Within HSE06, MnGa7Al24N32 in Cm is found to have a calculated band gap Eg of 1.76 eV. Within an optimally tuned hybrid with spin-orbit coupling, BaBi₂O₆ in P3̄1m, No. 162 is found to have a calculated band gap Eg of 3.57 eV. As measured, it has an optical gap of 2.6 eV (diffuse reflectance). magnesite (magnesium carbonate) in R3̄c, No. 167 was studied in r2SCAN+U, where its net magnetic moment μ equals 0.00 μB/atom. Within a Pourbaix diagram (r2SCAN+rVV10, with tabulated energies of ions and oxides), dolomite calcium magnesium carbonate in R3̄, No. 148 (pH: 7) is found to have an energy above the Pourbaix hull at pH = 7 and E = 1.23 V of 0.07 eV/atom, an atomic fraction lost to dissolution or gas evolution at pH 7 and 1.23 V (excluding O and H) of 100 % and a volume of oxygen-bearing solid decomposition products relative to the original volume at 1.23 V and pH 7 of 0.0.